Computed values

IrBrF5 in P-1 by DFT-r2SCAN -> formation energy from the elements -1.37 eV/atom
SrCr2O4 in P2/c by r²SCAN+U -> atomic volume 12.6 Å^3/atom; vs measured: SrCr2O4 (Pmmn): volume 12.51 Å³/atom (diffraction)